HfSSe in P3m1 / PBE+D3(BJ) / C$_{13}$: 8.74 GPa / C$_{33}$: 44.51 GPa / C$_{44}$: 12.87 GPa / Poisson's ratio ν$_H$ in the Hill approximation: 0.210
ScCrH2 in Pmmm, -1% uniaxial strain along [001] / DFT-PBEsol / cell length a: 2.976 angstrom / lattice parameter b: 3.198 angstrom / unit-cell edge length c: 4.190 angstrom / crystallographic density D$_x$: 4.121 g/cm^3 / mean nearest-neighbour distance: 1.811 angstrom / shortest H nearest-neighbour distance: 1.756 angstrom
Ge3SiO8 in Cmmm / DFT-r2SCAN / cell volume per atom: 8.9 Å^3/atom
rhombohedral CeZr in R$\bar{3}$m, rhombohedral / revTPSS / density of states N(E) averaged over approximately E$_F$ ± 0.2 eV: 2.222 states/eV per atom / average electron speed at the Fermi level: 2.841 10⁵ m/s
trigonal InGa$_3$Se$_2$S$_2$ in P3m1, trigonal, +2.4% biaxial strain in the (10-10) plane / PBE+D3(BJ) / theoretical smallest direct gap: 0.734 eV
trigonal LaAgOSe in P3m1, trigonal, on the lattice of LaAgOTe / SevenNet-l3i5+D3(BJ) (machine-learned potential) / lowest zone-centre optic mode frequency (negative when imaginary): 40.67 cm⁻¹
HfSiC2 in P3m1 / HSEsol / theoretical smallest direct gap: 1.603 eV
coloradoite (HgTe) / SevenNet-0 (machine-learned potential) / cell volume per atom: 37.0 Å^3/atom; vs experimental value: volume = 33.85 Å³/atom (diffraction)
K2Co3ZrF12 in R-3m / DFT-r2SCAN / magnetization M: 0.17 μB per atom
Ba2SrTi3O9 in Cmm2, -1.2% biaxial strain in the (010) plane / PET-OMat-S (machine-learned potential) / strain energy E$_s$: 2.832 meV atom⁻¹ / average in-plane stress (σ$_{xx}$ + σ$_{yy}$)/2 (tensile > 0): -2.933 GPa
trigonal InAlPAs in P3m1, trigonal / revPBE+D3(BJ) / cell volume per atom: 23.7 Å^3/atom
monoclinic Al$_5$Co$_2$MnPtAu in Pm, monoclinic / PET-OMat-S (machine-learned potential) / lowest zone-centre optic mode frequency (negative when imaginary): 60.91 cm⁻¹
super-Cmcm InSb / PET-MAD-S 1.6 (machine-learned potential) / cell volume per atom: 28.5 Å^3/atom; vs experimental value: InSb (F-43m): volume = 34.12 Å³/atom (diffraction)
tetragonal Ni$_2$SO in P4/mmm, tetragonal / PET-MAD-S 1.6 (machine-learned potential) (remark: without LO-TO splitting) / highest optical phonon frequency at Γ: 395 cm⁻¹
Ti3Bi in P63/mmc, -2% biaxial strain in the (0001) plane / DFT-PBE / cell length a: 5.881 angstrom / unit-cell edge length c: 4.911 angstrom / crystallographic density D$_x$: 7.960 g/cm^3 / mean nearest-neighbour distance: 2.842 angstrom / shortest Ti nearest-neighbour distance: 2.809 angstrom / longest Ti–neighbour distance in the first coordination sphere: 3.072 angstrom
In3AlPSb3 in R3m / DFT-PBEsol / crystallographic density D$_x$: 6.517 g/cm^3 / mean nearest-neighbour distance: 2.846 angstrom / cell length a: 3.952 angstrom / unit-cell edge length c: 43.39 angstrom / mean bond length between the P site and its 6 nearest neighbours: 2.692 angstrom
GaScAl2O6 in R3, -2.25% biaxial strain in the (0001) plane / DFT-PBEsol / cell volume per atom: 9.3 Å^3/atom
WHfTe$_4$, freestanding sheet / DFT (LDA) / WF: 4.80 eV
ZrTiSi2 in P21/m, +1% biaxial strain in the (010) plane / DFT-PBE / cell volume per atom: 16.6 Å^3/atom
orthorhombic SnVGe$_2$ in Pmm2, orthorhombic / DFT-PBEsol / crystallographic density D$_x$: 5.840 g/cm^3 / mean nearest-neighbour distance: 2.560 angstrom / cell length a: 2.825 angstrom / lattice parameter b: 4.605 angstrom / unit-cell edge length c: 6.882 angstrom / mean bond length between the V site and its 4 nearest neighbours: 2.572 angstrom
orthorhombic ZrTiNbN$_3$ in Imm2, orthorhombic, -0.8% biaxial strain in the (001) plane / MACE-MPA-0 (machine-learned potential) / cell volume per atom: 10.9 Å^3/atom
tetragonal CuMnSb in I$\bar{4}$m2, tetragonal / DFT-PBE / maximum site-projected spin moment: 3.914 μ_B; vs experimental value: CuMnSb (F-43m): ordered moment = 3.4 μB (for Mn, 10 K, time-of-flight neutron powder diffraction refinement)
Nb3Ru8Al in R3m / DFT-PBE / density of states N(E) averaged over approximately E$_F$ ± 0.4 eV: 1.108 states/eV per atom
tetragonal CsO$_2$, -3.6% biaxial strain in the (001) plane / DFT-PBEsol / cell volume per atom: 20.8 Å^3/atom; vs experimental value: unstrained CsO2 (I4/mmm): volume = 24.55 Å³/atom (diffraction)